Calculations on Zn2SSe (space group P-4m2) with Stillinger-Weber (force field) yield a V/N of 21.5 Å^3/atom.
With GGA-PBEsol, we obtain for Cd$_3$F$_2$BrCl$_3$ (space group Fmm2) a V/N of 27.4 Å^3/atom.
With CHGNet 0.3.0 (machine-learned potential), we obtain for Sr$_2$PdO$_3$ (space group Immm) a V/N of 15.6 Å^3/atom. Measurements on it find a volume of 15.05 Å³/atom (diffraction).
Calculations on half-Heusler lanthanum platinum bismuthide with MACE-MPA-0+D3(BJ) (machine-learned potential) yield a V/N of 26.9 Å^3/atom.
Calculations on W3Ge2Si4 (space group C2/m) with MACE-MPA-0 (machine-learned potential) yield a V/N of 14.1 Å^3/atom.
With PET-OMat-S (machine-learned potential), we obtain for In2Au3Sb5 (space group R3m) a V/N of 32.3 Å^3/atom.
Calculations on Y$_2$InGaO$_6$ (space group R3) with GGA-PBEsol yield a V/N of 12.7 Å^3/atom.
With SevenNet-0 (machine-learned potential), we obtain for FePdSn2Pb2 (space group C2) a V/N of 22.2 Å^3/atom.